Calculated properties

When a (110) slab of Hf3SiC in No. 63 (film thickness 13.0 Å) is calculated with SevenNet-l3i5 (machine-learned potential), the surface formation energy is 1.84 J m-2. When a (010) film of Ba3SnCl2 (slab thickness of about 10 Å, surface indexed in the ordered cell) is calculated with BLYP, the work function Φ is 1.11 eV. We ran r2SCAN on InAl3P3Sb in No. 160 and found that its unit-cell parameter a is 4.067 Å and its cell length c is 40.01 Å. When neutral antisite Pb on the Ge sublattice (Pb_Ge) in PbGe2Br6 in No. 166 (supercell size: 36 atoms) is calculated with evGW0@PBEsol (remark: doubtful: the cells may differ in a second way, such as a distortion that only some of them made, so their differences needn't come from the stated change), the calculated largest energy gap near the Fermi level is 3.255 eV and the calculated energy of the lowest unoccupied state relative to the highest occupied state is 3.255 eV. We ran PBEsol on a (110) slab of BeSiSb2 in No. 122 (film thickness 6.1 Å) and found that its surface formation energy is 0.81 J m-2. We ran r2SCAN on a Sb substitutional on Te (Sb_Te) in a sheet of Ti2TeSe6 (1/5 substitution) and found that its unit-cell parameter a is 3.685 Å, its b-axis length is 19.50 Å, its out-of-plane distance between the outermost atoms is 3.145 Å, its average distance from the impurity site to the 6 nearest atoms is 2.746 Å and its areal strain based on area per atom is -0.379 %. When a (010) slab of Rb2CuTaSe4 in No. 70 (film thickness 17.3 Å) is calculated with HISS, the calculated minimum vertical band gap is 2.762 eV. We ran PBEsol on a (100) slab of SrCuPtGe2 in No. 119 (film thickness 6.4 Å) (remark: doubtful) and found that its DOS near EF (about ±0.2 eV) is 0.548 states/eV per atom. We ran HISS on an In substitutional on P (In_P) in Mg2PN3 in No. 36 (1/8 substitution) and found that its calculated largest energy gap near the Fermi level is 3.013 eV, its calculated energy of the lowest unoccupied state relative to the highest occupied state is 1.773 eV, its total spin moment per cell is 2 μ_B and its maximum atom-resolved spin moment is 0.653 μ_B. When undoped Mg2PN3 (Cmc21) is measured, the band gap is 5.0 eV (powder, diffuse reflectance). When a (110) slab of Ag2Cr2SnS6 in No. 12 (film thickness 10.3 Å) is calculated with r2SCAN, the surface formation energy is 0.71 J m-2. When a neutral missing Si atom (V_Si) in Mg2Pd3Si in No. 166 (24-atom cell, chemical potentials of the pure elements) is calculated with PET-MAD-S 1.6 (machine-learned potential), the defect formation energy is 2.09 eV. When a (10-10) slab of Ta2Nb in No. 164 (film thickness 4.0 Å) is calculated with PBEsol+DMFT, the highest long-lived on-site d-electron moment in the paramagnetic (PM) phase is 0.256 μ_B, the highest instantaneous on-site magnetic moment of the d electrons is 1.748 μ_B and the quasiparticle mass renormalisation is 1.076. We ran PET-OMat-S (machine-learned potential) on neutral antisite Mg on the Sr sublattice (Mg_Sr) (14-fold site) in Sr3Mg4Au4 in No. 71 (33-atom cell, chemical potentials of the pure elements) and found that its defect formation energy is 1.26 eV. We ran PBEsol on a (11-20) slab of Ti4SbN2S in No. 187 (film thickness 4.8 Å) and found that its calculated bandgap is 0.00 eV. When a (110) slab of Sc3Ir2Zn in No. 123 (film thickness 4.5 Å) is calculated with PBEsol, the work function Φ is 3.62 eV. When Hf9In2Ga25 in No. 12 (close dopant pair) is calculated with MACE-MPA-0 (machine-learned potential), the defect–defect interaction energy (negative if attractive) is -0.016 eV.